Computed values

Task: estimate the PET-OMat-S (machine-learned potential) result for Ni2Pd4Ge2Si (space group Pm) (remark: without LO-TO splitting).
Answer: ω_max(Γ) 339 cm-1

Q: What does PET-MAD-S 1.6 (machine-learned potential) give for InGaPAs (space group P-4m2) (-0.75% isotropic strain within the (001) plane) (remark: without LO-TO splitting)?
A: The ω_max(Γ) is 345 cm-1.

Task: estimate the GGA-PBEsol result for ordered GaP0.5As0.5 (space group Pmn21) (+1% isotropic strain within the (001) plane) (remark: without LO-TO splitting).
Answer: ω_max(Γ) 358 cm-1

Q: What does PET-OMat-S (machine-learned potential) give for Pb5SSe4 (space group R-3m) (remark: without LO-TO splitting)?
A: The ω_max(Γ) is 196 cm-1.

Q: What does r²SCAN give for AlB2-type zirconium boride (space group P6/mmm) (remark: without LO-TO splitting)?
A: The ω_max(Γ) is 779 cm-1.

Task: estimate the MACE-MPA-0 (machine-learned potential) result for SnGeSi4 (space group P3m1) (+1.5% uniaxial strain along [1-100], other dimensions held) (remark: without LO-TO splitting).
Answer: ω_max(Γ) 390 cm-1

Q: What does WC give for Sr2PdO3 (space group Immm) (uniaxial strain ∥ [001]: +2%) (remark: without LO-TO splitting)?
A: The ω_max(Γ) is 673 cm-1.

Q: What does MACE-MPA-0 (machine-learned potential) give for RuIrO4 (space group P21/c) (remark: without LO-TO splitting)?
A: The ω_max(Γ) is 564 cm-1.

Task: estimate the LDA result for ZrSiS (zirconium silicon sulfide) (space group P4/nmm) (+1% biaxial (001) strain at constant perpendicular cell length) (remark: without LO-TO splitting).
Answer: ω_max(Γ) 347 cm-1
As measured, unstrained ZrSiS (tetragonal PbFCl-type, P4/nmm) has a highest zone-centre phonon of 347 cm⁻¹ (single crystal, 300 K, Raman spectroscopy).

Q: What does GGA-PBEsol give for a sheet of NiBr2 (remark: without LO-TO splitting)?
A: The ω_max(Γ) is 214 cm-1.

Q: What does PET-OMat-S (machine-learned potential) give for ordered Ta0.5Nb0.5C (space group P-6m2) (remark: without LO-TO splitting)?
A: The ω_max(Γ) is 658 cm-1.

Task: estimate the PET-OMAD-S (machine-learned potential) result for zinc-blende Si0.5Ge0.5 (-2.25% biaxial (001) strain at constant perpendicular cell length) (remark: without LO-TO splitting).
Answer: ω_max(Γ) 426 cm-1
When Si0.5Ge0.5 (diamond-type random alloy, Fd-3m) is measured, the highest zone-centre phonon is 490 cm⁻¹ (film, 300 K, Raman scattering).

Task: estimate the r²SCAN result for CaCd2P2 (space group P-3m1) (at the lattice parameters of CaCd2As2) (remark: without LO-TO splitting).
Answer: ω_max(Γ) 235 cm-1

Q: What does SevenNet-0 (machine-learned potential) give for W2TaN3 (space group P-6m2) (remark: without LO-TO splitting)?
A: The ω_max(Γ) is 658 cm-1.

Q: What does MACE-MPA-0 (machine-learned potential) give for Hf3MoN2 (space group Amm2) (remark: without LO-TO splitting)?
A: The ω_max(Γ) is 500 cm-1.

Task: estimate the PBE+D3(BJ) result for Sb2S3 (space group C2/m) (+3% biaxial strain in the (001) plane, other dimensions held) (remark: without LO-TO splitting).
Answer: ω_max(Γ) 315 cm-1